Simulation summary

CaCuTeF (P4/nmm), biaxially strained by +0.75% in the (001) plane | PBEsol+SOC | volume: 18.3 A^3/atom
ordered Mg0.8Zn0.2S0.4Te0.4Se0.2 (Cm) | DFT (PBEsol) | E_form: -1.01 eV/atom
gamma-GaSe (R3m), -1% uniaxial strain along [1-100] | rVV10 (remark: without LO-TO splitting) | highest Γ-point phonon frequency: 288 1/cm [experiment: unstrained GaSe (γ, R3m): highest zone-centre phonon = 307.4 cm⁻¹ (single crystal, 298 K, A1 mode, Raman scattering)]
MgAs2 (I4122) | HLE17 | hole effective mass (harmonic mean over directions): 0.461 mₑ
yttrium scandate (YScO3) (R3c) | r2SCAN meta-GGA | lowest q = 0 optical phonon frequency ν_opt (minus sign if imaginary): 168.5 1/cm | κl,avg (300 K): 10.67 W/(m·K) | phonon thermal conductivity κph in the plane normal to c at 300 K: 10.76 W/(m·K) | κL along the c axis at 300 K: 10.48 W/(m·K) | orientation-averaged phonon thermal conductivity at 300 K for isotopically pure material: 10.67 W/(m·K) [experiment: YScO3 (cubic sesquioxide, Ia-3): thermal conductivity = 4.1 W/(m K) (single crystal, undoped)]
CoNiCuSn2 (P3m1), on the lattice of CoNiCuAl2 | DFT (PBEsol) (remark: without LO-TO splitting) | highest Γ-point phonon frequency: 371 1/cm
Ca4Cd (I4/m) | r2SCAN meta-GGA | density of states N(E) averaged over approximately EF ± 0.2 eV: 0.983 states/eV per atom
AuCu (Pmmn) | vdW-DF3-opt1 | volume: 14.5 A^3/atom [experiment: AuCu (P4/mmm): volume = 14.39 Å³/atom (diffraction)]
ordered ZrWAl0.75Ga0.25 (Amm2) | HSE06 hybrid DFT | volume: 18.0 A^3/atom
HgMgSe2 (Pmc21), +3.6% biaxial strain in the (001) plane | PET-OMAD-S+D3(BJ) (machine-learned potential) | volume: 27.4 A^3/atom
PbCd5Te3S3 (P1) | PET-OMAD-S (machine-learned potential) | volume: 30.2 A^3/atom
MgAuIn (F-43m) | DFT (PBEsol) (remark: without LO-TO splitting) | highest Γ-point phonon frequency: 209 1/cm
Sr2ScO3H (I4mm) | r2SCAN meta-GGA | lowest q = 0 optical phonon frequency ν_opt (minus sign if imaginary): 65.87 1/cm | ε∞ (isotropic average): 3.773 | orientationally averaged refractive index in the long-wavelength limit: 1.942 | signed birefringence (nε − nω): -0.014
Rb2TeBr3Cl3 (Cm) | DFT-LDA (remark: doubtful) | average electron effective mass: 0.42 mₑ
HfTiNS (R3m) | optB88-vdW | volume: 13.4 A^3/atom
ordered Hf0.5Ti0.5SiS4 (I-4m2) | DFT (PBEsol) | volume: 19.7 A^3/atom